Relaxed structures from a DFT study of interstitial P in YF3 (Pnma)

They can include metastable forms and reference structures, such as a clean host or a free molecule. Learned potentials proposed many of the starting structures, and made any amorphous part.

A periodic cell (F144PY48, charge +5), relaxed in r2SCAN:
193
Lattice="0 -13.7217 0 12.7464 -6.8609 0 0 -6.8609 13.1298" pbc="T T T"
Y 7.187 -12.028 0.191
Y 0.847 -5.154 0.222
F 3.349 -15.435 0.345
Y 0.799 -12.004 0.27
F 3.328 -8.627 0.306
F 9.689 -15.396 0.408
F 5.249 -10.719 0.375
F 9.721 -8.597 0.399
Y 7.199 -5.11 0.353
F 11.67 -20.133 0.488
F 5.285 -13.323 0.464
F 11.704 -13.278 0.514
F 11.731 -10.717 0.521
F 5.305 -6.424 0.516
F 5.286 -3.852 0.521
F 11.671 -17.581 0.553
F 2.099 -10.712 1.645
F 2.11 -6.457 1.64
F 2.083 -3.882 1.61
F 8.511 -17.555 1.703
F 6.504 -15.519 1.742
F 2.102 -13.268 1.656
F 8.507 -6.378 1.707
F 8.473 -13.234 1.757
Y 3.953 -11.984 1.786
F 0.128 -8.565 1.825
F 6.508 -8.575 1.825
F 0.094 -1.706 1.817
Y 10.404 -18.844 1.948
Y 10.477 -12.021 1.87
Y 3.969 -5.18 1.879
F 8.402 -10.829 1.965
Y 2.269 -15.425 2.31
F 6.108 -11.979 2.385
Y 2.326 -8.59 2.449
Y 8.747 -8.479 2.446
Y 8.755 -15.43 2.461
F 12.608 -18.898 2.56
F 12.619 -12.016 2.579
F 6.184 -5.062 2.589
F 4.093 -16.743 2.667
F 10.63 -14.169 2.72
F 4.255 -9.879 2.71
F 10.578 -9.885 2.702
F 4.214 -7.309 2.692
F 10.636 -7.282 2.693
F 10.599 -16.698 2.772
F 4.21 -14.111 2.765
F 7.271 -14.113 3.718
Y 5.512 -15.617 3.784
F 1.028 -9.879 3.829
F 7.384 -7.22 3.818
F 1.135 -2.969 3.841
F 7.476 -16.694 3.902
F 1.137 -14.176 3.88
F 7.439 -9.626 3.895
F 1.094 -7.318 3.881
F 9.428 -18.885 4.027
F 3.073 -11.938 4.006
Y 7.532 -11.765 3.956
F 3.066 -5.131 3.967
Y 11.925 -15.427 4.139
F 9.635 -12.199 4.068
Y 11.926 -8.606 4.069
Y 5.488 -8.499 4.113
Y 0.79 -12.027 4.599
Y 0.885 -5.143 4.609
Y 7.212 -18.891 4.652
F 9.712 -8.573 4.73
F 3.332 -8.639 4.789
F 11.713 -20.203 4.866
F 11.679 -17.616 4.888
F 9.633 -15.374 4.871
F 5.531 -10.884 4.888
F 11.736 -10.721 4.895
F 5.282 -6.377 4.901
F 5.359 -17.514 4.963
F 3.648 -15.341 4.995
F 11.765 -13.3 4.969
F 5.561 -13.338 5.222
F 7.778 -13.287 5.929
F 8.496 -10.839 5.851
F 8.495 -20.203 6.029
F 2.188 -17.554 6.028
F 6.598 -15.224 6.026
F 1.978 -10.627 6.027
F 2.158 -6.365 6.049
F 8.525 -17.665 6.099
F 0.124 -15.471 6.146
F 2.316 -13.297 6.059
Y 3.811 -11.675 6.127
F 6.466 -8.568 6.181
F 0.102 -8.522 6.237
Y 10.434 -18.991 6.262
Y 10.492 -11.971 6.332
Y 4.06 -18.811 6.358
P 6.373 -13.721 6.563
Y 2.254 -15.471 6.795
Y 8.687 -8.631 6.768
F 6.28 -18.874 6.946
F 12.645 -18.92 6.89
Y 2.313 -8.452 6.864
Y 8.935 -15.767 7
F 12.623 -11.971 6.98
F 4.222 -9.777 7.027
F 10.588 -21.077 7.077
F 10.769 -16.815 7.1
F 10.431 -14.145 7.067
F 6.149 -12.218 7.101
F 10.558 -9.888 7.098
F 4.251 -7.24 7.097
F 4.969 -14.155 7.198
F 4.25 -16.603 7.276
F 7.186 -14.105 7.905
F 9.099 -12.102 8.131
F 7.464 -21.066 8.226
F 1.011 -16.721 8.232
F 7.216 -16.559 8.239
F 0.982 -14.143 8.158
F 7.388 -9.928 8.164
F 1.068 -9.826 8.238
F 9.414 -18.803 8.338
F 3.114 -12.069 8.255
F 1.033 -7.239 8.26
F 3.034 -18.87 8.396
Y 11.862 -22.3 8.518
Y 11.957 -15.416 8.527
Y 5.535 -8.552 8.474
Y 7.258 -18.944 9.013
Y 0.821 -12.016 8.987
Y 0.821 -18.836 9.057
F 9.674 -15.505 9.121
F 3.112 -15.244 9.059
F 3.318 -8.558 9.1
F 9.681 -22.311 9.159
F 11.652 -20.124 9.245
F 5.307 -17.816 9.232
Y 5.214 -15.678 9.171
F 11.61 -13.267 9.246
F 5.27 -10.748 9.225
F 11.612 -24.474 9.285
F 5.362 -20.222 9.308
F 11.719 -17.563 9.298
Y 7.235 -11.826 9.342
F 5.475 -13.329 9.409
F 2.111 -20.161 10.433
F 8.532 -20.134 10.435
F 2.169 -17.558 10.424
F 8.491 -17.563 10.417
F 2.116 -13.273 10.407
F 8.536 -13.332 10.362
F 2.147 -10.745 10.354
F 6.563 -22.381 10.538
F 0.127 -15.427 10.547
F 8.653 -10.699 10.459
F 0.139 -8.545 10.566
Y 4 -18.964 10.681
Y 10.421 -18.852 10.678
F 6.638 -15.463 10.741
Y 3.992 -12.013 10.666
Y 10.477 -12.018 10.816
Y 8.777 -22.262 11.248
F 4.344 -16.613 11.161
Y 2.343 -8.598 11.178
F 12.653 -25.736 11.309
F 6.238 -18.868 11.302
F 12.618 -18.878 11.301
Y 8.794 -15.458 11.341
Y 2.269 -15.422 11.257
F 4.239 -21.064 11.419
F 4.274 -14.209 11.37
F 6.242 -11.924 11.384
F 4.235 -9.888 11.424
F 10.663 -23.561 11.516
F 10.636 -20.986 11.486
F 10.647 -16.73 11.482
F 10.644 -14.175 11.47
F 7.46 -23.591 12.605
F 7.441 -21.019 12.611
F 1.015 -16.726 12.605
F 1.042 -14.165 12.612
F 1.076 -9.862 12.573
F 1.076 -7.309 12.638
F 3.025 -18.845 12.727
F 7.461 -14.12 12.663
F 3.057 -12.047 12.719
Y 5.548 -22.333 12.773
F 9.418 -18.816 12.821
F 7.497 -16.723 12.751
F 9.398 -12.008 12.782
Y 11.9 -22.289 12.905
Y 5.559 -15.414 12.936
Y 11.947 -15.438 12.856

A periodic cell (F144PY48, charge -2, atomic moments summing to 0.5 μB), relaxed in r2SCAN with forces of up to 0.12 eV/Å left:
193
Lattice="0 -13.7217 0 12.7464 -6.8609 0 0 -6.8609 13.1298" pbc="T T T"
Y 0.838 -5.214 0.116
F 9.623 -15.388 0.18
Y 7.175 -5.172 0.237
F 11.545 -17.739 0.318
Y 0.807 -11.964 0.272
Y 7.203 -12.013 0.269
F 9.692 -8.585 0.35
F 3.309 -15.454 0.38
F 3.353 -8.614 0.375
F 11.697 -20.206 0.537
F 5.29 -13.297 0.519
F 5.307 -10.735 0.52
F 11.724 -10.731 0.523
F 5.301 -6.441 0.515
F 5.293 -3.873 0.524
F 8.467 -17.597 1.547
F 2.128 -13.3 1.64
F 8.518 -13.278 1.59
F 12.409 -13.092 1.582
F 2.236 -6.443 1.605
F 8.485 -6.435 1.638
F 2.188 -10.764 1.681
F 8.512 -10.733 1.655
F 2.075 -3.893 1.674
P 12.672 -15.61 1.762
F 6.482 -15.438 1.777
F 6.518 -8.59 1.784
F 0.138 -1.746 1.826
Y 10.372 -18.87 1.885
Y 4.017 -12.013 1.91
Y 3.999 -5.146 1.918
Y 10.503 -12.009 1.969
Y 8.717 -15.436 2.346
Y 8.716 -8.576 2.43
F 12.589 -18.828 2.539
Y 2.336 -15.444 2.456
F 6.238 -12.019 2.56
Y 2.407 -8.561 2.561
F 6.226 -5.149 2.559
F 4.22 -16.719 2.707
F 4.233 -14.164 2.704
F 4.301 -9.886 2.74
F 10.544 -9.797 2.703
F 4.323 -7.26 2.745
F 10.601 -7.285 2.7
F 10.368 -16.829 2.849
F 10.414 -14.101 2.869
F 12.365 -11.384 3.036
F 7.429 -16.731 3.783
F 7.441 -14.156 3.793
F 1.049 -14.112 3.814
F 7.441 -9.859 3.841
F 7.427 -7.298 3.83
F 9.387 -18.945 3.985
F 3.071 -12.009 4.011
F 9.44 -11.929 4.021
F 1.103 -7.204 3.967
F 3.058 -5.134 4.025
F 1.171 -2.877 3.999
Y 5.557 -15.443 4.079
F 1.176 -9.854 4.075
Y 5.563 -8.581 4.102
Y 11.915 -8.598 4.085
Y 11.832 -15.418 4.231
Y 7.208 -18.867 4.621
Y 0.837 -11.989 4.644
Y 7.23 -12.016 4.612
Y 0.833 -5.094 4.721
F 3.388 -15.415 4.781
F 9.626 -15.444 4.827
F 3.403 -8.565 4.822
F 9.701 -8.567 4.77
F 11.689 -20.158 4.874
F 5.33 -17.582 4.888
F 11.682 -17.608 4.894
F 5.345 -13.302 4.876
F 11.675 -13.225 4.932
F 5.354 -10.738 4.91
F 5.345 -6.428 4.922
F 11.703 -10.585 5.147
F 8.471 -20.163 6.03
F 8.49 -17.596 6.011
F 2.14 -13.304 6.015
F 8.494 -13.284 6.026
F 8.473 -10.73 6.047
F 2.162 -17.588 6.091
F 6.521 -15.449 6.15
F 2.15 -10.774 6.129
F 2.161 -6.418 6.113
F 0.129 -15.369 6.198
F 6.503 -8.581 6.168
Y 4.044 -18.874 6.3
Y 10.379 -18.886 6.266
Y 4.035 -12.023 6.268
Y 10.383 -11.993 6.309
F 0.144 -8.562 6.27
Y 2.353 -15.435 6.82
Y 8.717 -15.447 6.833
Y 2.352 -8.577 6.84
Y 8.7 -8.581 6.822
F 12.606 -18.871 6.903
F 6.226 -12.037 6.937
F 6.237 -18.86 6.952
F 12.614 -12.046 6.983
F 10.599 -21.017 7.056
F 4.259 -16.725 7.08
F 10.604 -16.725 7.052
F 4.254 -14.162 7.074
F 10.602 -14.162 7.08
F 4.251 -9.869 7.082
F 10.559 -9.872 7.134
F 4.259 -7.298 7.09
F 7.394 -21.027 8.214
F 1.03 -16.727 8.185
F 7.426 -16.729 8.213
F 1.078 -14.154 8.197
F 7.41 -14.168 8.197
F 1.057 -9.853 8.242
F 7.374 -9.884 8.198
F 9.384 -18.907 8.3
F 3.087 -12.026 8.337
F 1.065 -7.309 8.268
Y 11.886 -22.291 8.421
F 3.066 -18.891 8.366
F 9.403 -12.036 8.369
Y 5.537 -15.459 8.465
Y 11.898 -15.459 8.478
Y 5.519 -8.585 8.452
F 9.565 -22.362 8.993
Y 0.836 -18.877 9.029
Y 7.23 -18.872 9.022
Y 0.868 -11.994 8.96
Y 7.185 -12.04 8.994
F 3.338 -15.451 9.109
F 9.694 -15.445 9.123
F 3.327 -8.566 9.118
F 11.737 -20.125 9.204
F 11.636 -17.594 9.212
F 11.673 -13.314 9.246
F 11.689 -24.461 9.255
F 5.322 -20.157 9.278
F 5.322 -17.595 9.261
F 5.314 -13.32 9.264
F 5.309 -10.745 9.265
F 2.184 -17.587 10.334
F 2.188 -13.3 10.347
F 2.21 -10.696 10.35
F 2.142 -20.156 10.412
F 8.453 -20.14 10.406
F 8.565 -17.595 10.374
F 0.2 -15.452 10.406
F 8.486 -13.351 10.377
F 8.416 -10.787 10.378
F 6.434 -22.312 10.514
F 6.528 -15.463 10.525
F 0.141 -8.585 10.546
Y 10.368 -12.07 10.633
Y 4.026 -12.014 10.646
Y 4.03 -18.882 10.658
Y 10.475 -18.938 10.753
F 10.503 -21.252 10.966
Y 8.604 -22.346 11.102
F 0.06 -11.838 11.088
Y 2.388 -15.461 11.19
Y 8.732 -15.485 11.207
Y 2.343 -8.577 11.198
F 12.606 -25.791 11.263
F 10.489 -23.683 11.335
F 6.222 -18.856 11.318
F 6.211 -12.045 11.305
F 4.266 -16.735 11.443
F 10.619 -14.192 11.444
F 4.229 -21.021 11.467
F 10.655 -16.744 11.466
F 4.26 -14.173 11.453
F 4.246 -9.856 11.46
F 1.022 -16.811 12.393
F 1.068 -14.153 12.429
F 7.355 -23.604 12.547
Y 11.83 -22.295 12.477
F 7.359 -21.038 12.557
F 11.454 -19.954 12.619
F 7.407 -16.728 12.586
F 7.409 -14.183 12.583
F 1.075 -9.846 12.586
F 1.053 -7.289 12.596
F 3.023 -18.863 12.711
F 9.28 -18.799 12.653
F 9.337 -12.096 12.666
F 3.068 -11.991 12.699
Y 5.5 -22.307 12.858
Y 5.523 -15.454 12.864
Y 11.927 -15.452 12.859

A periodic cell (F144PY48, atomic moments summing to 0.6 μB), relaxed in r2SCAN with forces of up to 0.14 eV/Å left:
193
Lattice="0 -13.7217 0 12.7464 -6.8609 0 0 -6.8609 13.1298" pbc="T T T"
Y 0.828 -12.015 0.272
Y 7.215 -12.007 0.272
F 3.311 -8.561 0.33
Y 7.216 -5.152 0.263
Y 0.816 -5.139 0.266
F 3.317 -15.443 0.356
F 9.715 -15.448 0.387
F 9.701 -8.591 0.377
F 11.678 -20.156 0.518
F 11.7 -17.586 0.531
F 5.289 -13.298 0.491
F 11.691 -13.29 0.535
F 5.319 -10.737 0.489
F 11.672 -10.725 0.522
F 5.329 -6.43 0.495
F 5.307 -3.86 0.494
F 2.136 -13.311 1.637
F 8.525 -10.72 1.642
F 2.083 -6.409 1.646
F 8.554 -6.446 1.577
F 2.113 -3.846 1.646
F 8.502 -17.598 1.676
F 8.523 -13.294 1.671
F 2.104 -10.746 1.656
F 6.55 -8.604 1.69
F 6.506 -15.449 1.83
F 0.1 -8.573 1.791
F 0.136 -1.724 1.792
Y 10.39 -18.869 1.907
Y 4.026 -12.023 1.913
Y 10.391 -12.01 1.92
Y 4.002 -5.121 1.872
Y 2.28 -8.573 2.405
Y 8.753 -8.582 2.45
Y 2.336 -15.434 2.46
Y 8.72 -15.444 2.466
F 6.274 -12.063 2.492
F 12.591 -18.886 2.556
F 12.59 -11.992 2.568
F 4.191 -9.831 2.556
F 4.172 -7.255 2.602
F 6.205 -5.123 2.551
F 4.229 -16.719 2.687
F 10.606 -16.719 2.708
F 4.246 -14.171 2.695
F 10.605 -14.155 2.715
F 10.62 -9.862 2.722
F 10.619 -7.3 2.717
F 7.413 -7.201 3.626
F 1.026 -14.166 3.831
F 0.998 -9.862 3.809
F 7.37 -9.886 3.771
Y 5.494 -8.545 3.802
F 1.006 -7.29 3.818
F 1.047 -3.001 3.848
F 7.435 -16.742 3.857
F 7.435 -14.169 3.854
F 2.951 -12.094 3.928
F 9.411 -18.87 3.97
F 9.399 -11.991 3.992
F 3.035 -5.15 3.957
Y 5.541 -15.482 4.097
Y 11.881 -15.433 4.097
Y 11.898 -8.581 4.126
Y 0.797 -12.021 4.615
Y 7.187 -12.013 4.63
F 5.144 -11.009 4.583
F 3.236 -8.581 4.615
Y 0.827 -5.145 4.625
Y 7.224 -18.898 4.651
F 3.32 -15.454 4.74
F 9.688 -15.434 4.756
F 9.737 -8.576 4.812
F 11.676 -20.153 4.908
F 5.318 -17.626 4.887
F 11.671 -17.582 4.895
F 5.33 -13.406 4.921
F 11.673 -13.281 4.894
F 11.687 -10.727 4.905
F 5.306 -6.481 4.879
F 7.177 -8.228 5.729
F 2.139 -17.609 6.026
F 8.514 -17.575 6.038
F 2.099 -13.335 6.013
F 8.493 -13.274 6.039
F 2.091 -10.757 5.96
F 2.111 -6.435 5.985
F 8.607 -20.096 6.094
F 8.513 -10.693 6.072
F 0.166 -15.454 6.183
F 6.518 -15.473 6.184
Y 3.97 -12.097 6.214
F 0.105 -8.573 6.155
Y 4.022 -18.901 6.289
Y 10.42 -18.844 6.311
Y 10.391 -12.004 6.288
P 5.784 -9.098 6.362
Y 2.291 -8.58 6.743
Y 2.361 -15.474 6.822
Y 8.722 -15.431 6.828
F 6.24 -18.898 6.937
F 12.619 -18.872 6.948
F 6.19 -11.993 6.903
F 12.604 -12.013 6.949
Y 8.887 -8.565 7.03
F 10.717 -21.003 7.144
F 4.254 -16.743 7.072
F 10.618 -16.705 7.092
F 4.224 -14.183 7.082
F 10.608 -14.147 7.088
F 4.044 -9.982 7.149
F 10.698 -9.879 7.138
F 4.083 -7.265 7.235
F 1.09 -16.74 8.23
F 7.448 -16.72 8.23
F 1.097 -14.167 8.233
F 7.431 -14.146 8.209
F 1.044 -9.864 8.18
F 1.049 -7.299 8.191
F 7.385 -21.032 8.28
F 9.451 -18.88 8.398
F 3.038 -18.828 8.374
F 3.036 -12.058 8.351
F 9.445 -11.995 8.381
F 7.582 -9.845 8.414
Y 11.994 -22.303 8.519
Y 5.545 -15.442 8.464
Y 11.908 -15.435 8.485
Y 5.407 -8.518 8.896
Y 0.847 -18.888 9.021
Y 7.233 -18.861 9.021
Y 0.852 -12.001 9.014
Y 7.236 -11.991 9.016
F 3.344 -15.455 9.141
F 9.705 -15.435 9.134
F 9.799 -22.274 9.209
F 3.209 -8.611 9.194
F 11.734 -24.45 9.309
F 11.742 -20.154 9.312
F 5.31 -20.062 9.304
F 5.34 -17.566 9.282
F 11.701 -17.585 9.274
F 5.335 -13.288 9.259
F 11.701 -13.299 9.283
F 5.33 -10.74 9.277
F 2.142 -20.151 10.424
F 8.518 -20.165 10.438
F 2.119 -17.582 10.436
F 8.519 -17.59 10.411
F 2.129 -13.293 10.426
F 8.517 -13.293 10.397
F 2.135 -10.735 10.421
F 6.517 -15.438 10.541
F 8.537 -10.747 10.505
F 0.167 -15.44 10.577
F 0.141 -8.579 10.552
F 6.581 -22.292 10.727
Y 10.409 -18.871 10.674
Y 4.018 -18.835 10.688
Y 4.027 -12.022 10.654
Y 10.414 -12.012 10.679
Y 2.358 -15.432 11.22
Y 8.73 -15.441 11.197
F 12.616 -25.746 11.337
Y 8.779 -22.307 11.292
F 6.242 -18.87 11.331
F 12.606 -18.854 11.335
F 6.237 -11.997 11.316
Y 2.326 -8.581 11.252
F 4.275 -21.047 11.401
F 4.245 -16.714 11.449
F 4.255 -14.15 11.436
F 4.273 -9.838 11.415
F 10.662 -23.582 11.479
F 10.644 -21.007 11.491
F 10.62 -16.719 11.457
F 10.613 -14.16 11.466
F 1.062 -16.717 12.619
F 7.436 -16.727 12.573
F 1.052 -14.15 12.607
F 7.431 -14.151 12.561
F 1.031 -9.862 12.605
F 1.035 -7.298 12.609
F 7.45 -23.577 12.674
F 7.455 -21.016 12.671
F 3.043 -18.876 12.744
F 9.426 -18.873 12.742
F 3.046 -11.996 12.736
F 9.438 -11.989 12.743
Y 5.548 -15.441 12.8
Y 5.541 -22.297 12.901
Y 11.928 -22.299 12.861
Y 11.894 -15.44 12.867

A periodic cell (F144PY48, charge +2, atomic moments summing to 0.6 μB), relaxed in r2SCAN:
193
Lattice="0 -13.7217 0 12.7464 -6.8609 0 0 -6.8609 13.1298" pbc="T T T"
Y 7.271 -12.007 0.211
Y 0.622 -11.886 0.312
Y 7.23 -5.2 0.278
Y 0.85 -5.119 0.265
F 9.716 -15.421 0.386
F 3.314 -8.607 0.378
F 9.662 -8.58 0.396
F 11.574 -17.527 0.543
F 11.708 -13.263 0.526
F 5.268 -10.824 0.523
F 11.718 -10.715 0.535
F 5.317 -6.454 0.533
F 5.35 -3.889 0.487
F 11.607 -20.127 0.573
F 3.577 -15.458 0.643
F 5.545 -13.386 0.697
F 1.978 -13.481 1.49
F 8.528 -13.293 1.644
F 2.253 -10.89 1.633
F 8.523 -10.726 1.644
F 8.492 -17.596 1.684
F 8.491 -6.45 1.681
F 2.135 -6.428 1.654
F 2.146 -3.851 1.686
F 6.55 -15.514 1.803
F 0.147 -8.606 1.791
F 6.5 -8.615 1.806
F 0.158 -1.743 1.85
Y 10.409 -12.007 1.937
Y 4.04 -5.172 1.925
Y 10.338 -18.87 1.973
Y 4.236 -11.951 2.209
Y 2.34 -8.585 2.439
Y 8.746 -15.429 2.467
Y 8.707 -8.6 2.472
F 12.605 -18.842 2.554
F 12.62 -12.002 2.587
F 6.368 -11.939 2.621
F 6.234 -5.148 2.574
F 10.602 -16.728 2.744
Y 2.327 -15.567 2.689
F 10.64 -14.157 2.709
F 10.613 -9.858 2.721
F 4.259 -9.809 2.724
F 4.229 -7.297 2.721
F 10.594 -7.306 2.733
F 4.271 -16.753 2.763
F 4.142 -14.141 2.778
F 7.424 -14.144 3.841
F 1.066 -9.889 3.821
F 1.057 -7.317 3.849
F 7.45 -16.712 3.877
F 1.052 -14.141 3.86
F 7.433 -9.846 3.893
F 7.422 -7.288 3.856
F 1.005 -3.032 3.939
F 9.412 -18.874 4.025
F 3.012 -12.005 4.043
F 9.422 -12.008 4.005
F 3.031 -5.138 3.995
Y 5.574 -15.444 4.117
Y 11.91 -15.446 4.105
Y 5.543 -8.552 4.133
Y 11.865 -8.579 4.142
Y 7.21 -18.866 4.658
Y 0.808 -12.002 4.694
Y 7.242 -11.997 4.703
Y 0.816 -5.186 4.676
F 3.321 -15.474 4.787
F 9.702 -15.424 4.757
F 3.323 -8.583 4.756
F 9.685 -8.58 4.772
F 11.676 -20.143 4.89
F 5.339 -17.574 4.915
F 11.688 -17.583 4.903
F 5.305 -13.264 4.855
F 11.686 -13.31 4.91
F 5.291 -10.747 4.853
F 11.669 -10.744 4.915
F 5.313 -6.415 4.888
F 8.51 -13.291 6.048
F 8.498 -20.155 6.052
F 2.127 -17.596 6.053
F 8.497 -17.59 6.051
F 2.127 -13.297 6.058
F 2.117 -10.723 6.064
F 8.518 -10.722 6.067
F 2.125 -6.436 6.054
F 0.142 -15.424 6.187
F 6.515 -15.41 6.178
F 0.144 -8.586 6.189
F 6.515 -8.575 6.195
Y 4.024 -18.856 6.262
Y 10.383 -18.869 6.29
Y 4.018 -12.008 6.319
Y 10.396 -12.01 6.307
Y 8.724 -15.433 6.823
Y 2.356 -8.575 6.81
Y 8.738 -8.574 6.839
F 6.234 -18.88 6.942
F 12.604 -18.868 6.934
Y 2.351 -15.448 6.869
F 6.23 -11.997 6.94
F 12.605 -12.033 6.953
F 10.623 -21.01 7.077
F 4.248 -16.708 7.078
F 10.602 -16.72 7.061
F 10.61 -14.152 7.081
F 4.249 -14.146 7.077
F 4.258 -9.859 7.066
F 10.624 -9.853 7.079
F 4.246 -7.286 7.072
F 7.446 -21.021 8.238
F 1.036 -16.73 8.216
F 7.452 -16.699 8.215
F 1.06 -14.168 8.242
F 7.434 -14.133 8.22
F 7.432 -9.861 8.225
F 3.054 -18.83 8.344
F 1.083 -9.837 8.276
F 1.068 -7.318 8.275
F 9.436 -18.864 8.358
Y 11.877 -15.446 8.426
F 3.05 -11.999 8.372
F 9.418 -12.019 8.372
Y 5.566 -8.58 8.435
Y 11.911 -22.299 8.472
Y 5.558 -15.397 8.455
Y 0.801 -18.859 9.013
Y 7.256 -18.864 8.988
Y 0.83 -12.031 8.997
Y 7.21 -11.997 9.025
F 9.709 -22.29 9.105
F 3.342 -15.445 9.134
F 9.698 -15.434 9.124
F 3.361 -8.577 9.085
F 5.369 -17.551 9.192
F 11.686 -17.597 9.236
F 11.67 -24.452 9.252
F 5.325 -20.161 9.264
F 11.697 -20.154 9.274
F 5.318 -13.266 9.281
F 11.696 -13.299 9.289
F 5.308 -10.694 9.309
F 2.231 -20.164 10.352
F 8.526 -20.137 10.397
Y 4.05 -18.741 10.444
F 2.104 -17.553 10.371
F 8.508 -17.584 10.408
F 2.146 -13.287 10.408
F 8.481 -13.285 10.421
F 2.115 -10.776 10.405
F 8.518 -10.715 10.386
F 6.501 -15.441 10.542
F 0.004 -8.645 10.508
F 6.519 -22.325 10.572
F 0.14 -15.436 10.557
Y 10.413 -18.843 10.657
Y 4.034 -11.998 10.691
Y 10.374 -12.014 10.662
Y 2.136 -8.631 10.918
Y 8.782 -22.294 11.157
Y 2.335 -15.411 11.205
Y 8.711 -15.435 11.192
F 12.569 -25.647 11.326
F 6.219 -18.838 11.279
F 12.62 -18.827 11.322
F 6.227 -11.976 11.338
F 10.628 -23.567 11.445
F 10.629 -20.992 11.448
F 4.228 -16.734 11.444
F 10.596 -16.717 11.486
F 4.239 -14.155 11.475
F 10.592 -14.15 11.486
F 4.119 -9.695 11.497
F 4.41 -20.829 11.623
F 0.815 -7.192 12.428
F 2.802 -18.855 12.496
F 7.546 -23.637 12.587
F 7.51 -21.037 12.557
F 1.025 -16.693 12.645
F 7.402 -16.729 12.594
F 7.413 -14.18 12.602
F 1.057 -14.127 12.595
F 1.105 -9.757 12.606
F 9.456 -18.864 12.733
F 9.405 -12.02 12.744
Y 5.75 -22.417 12.815
F 3.06 -11.975 12.752
Y 11.89 -22.241 12.851
Y 5.524 -15.463 12.863
Y 11.847 -15.437 12.919
P 3.179 -20.596 13.121
